Simulation summary

We ran r2SCAN on the v_{Sc} (q = 0) defect in Sc₃TiN₄ (space group Pm3̄m) (32 atoms per supercell, pure elements as reference) and found that its formation energy E_f is 6.52 eV.
We ran PBE on a neutral In vacancy in InAlPAs (space group R3m) (28-atom cell) and found that its mean outward relaxation of the nearest neighbours around the defect is -0.358 Å and its greatest distance moved by any host atom is 0.534 Å.
We ran PBEsol on an ordered In₀.₂₅Ga₀.₇₅As₀.₅Sb₀.₅(112̄0) slab (space group P3m1) (10.7 Å thin film) and found that its VBM depth below vacuum is 4.65 eV.
We ran PBEsol on a neutral Al interstitial in BaFeNiAl9 (space group P-6m2) (24-atom cell) and found that its N(E) within ~0.4 eV of E_F is 0.288 states/eV per atom.
We ran PBE on the Cl_{I} defect in a sheet of MgI₂ (1/24 substitution) and found that its conduction band minimum below the vacuum level is 2.83 eV.
We ran PBE+D3 on an InGaAlSb₃(112̄0) slab (space group P3m1) (6.7 Å thin film) (remark: doubtful: the gap is so narrow that the bands may be crossed or inverted) and found that its computed E_g (direct) is 0.409 eV.
We ran r2SCAN on an AlCu(101̄1) slab (space group R3̄m) (9.6 Å thin film) (remark: doubtful) and found that its N(E) within ~0.2 eV of E_F is 0.284 states/eV per atom.
When ordered Sc₀.₂₅In₀.₂₅Ga₀.₅N (space group P2/m) is calculated with PBEsol (remark: doubtful), the static dielectric constant is 55.3.
When a Cu3Au-type MnZn₃(111) slab (6.6 Å thin film) is calculated with PBEsol (remark: not the ground state), the magnetic moment is 0.92 μ_B/atom.
Measurements on Cd0.5Zn0.5S0.5Se0.5 (wurtzite, P63mc) find a band gap of 2.43 eV (film, 300 K, optical transmission). When an ordered Cd₀.₅Zn₀.₅S₀.₅Se₀.₅(112̄0) slab (space group R3m) (8.2 Å thin film) is calculated with PBEsol+D3(BJ), the computed E_g (direct) is 1.637 eV.
When the Au_{Rh} defect in CuAl2-type Zr₂Rh (1/8 substitution) is calculated with PBEsol, the N(E) within ~0.4 eV of E_F is 1.227 states/eV per atom.
We ran SevenNet-0 (machine-learned potential) on a ZrTiInN(112̄0) slab (space group P6̄m2) (4.8 Å thin film) and found that its surface energy γ is 1.46 J/m^2.
When NaLaZr2O6 (space group Imm2) is calculated with PBE0, the computed widest DOS gap near the Fermi level E_F is 6.026 eV and the computed energy gap between occupied and unoccupied states is 6.026 eV.
When NbCo2Al (space group P4/mmm) is calculated with MACE-MPA-0 (machine-learned potential), the elastic stiffness coefficient c44 is 87.46 GPa, the polycrystalline Poisson's ratio ν (Hill average) is 0.311, the polycrystalline longitudinal sound velocity is 6.484 km s⁻¹, the transverse sound velocity v_t of the polycrystalline aggregate is 3.394 km s⁻¹ and the Debye temperature Θ_D from the average sound velocity is 480.3 K.
When a Zr₃Si₂(100) slab (space group P4/mbm) (7.1 Å thin film) is calculated with PET-OMat-S (machine-learned potential), the surface energy γ is 2.06 J/m^2.
We ran PBEsol on the (110) surface of BN (space group F-43m) (5.1 Å film) (remark: doubtful: it includes the strain energy of another functional's geometry) and found that its surface energy γ is 3.03 J/m^2.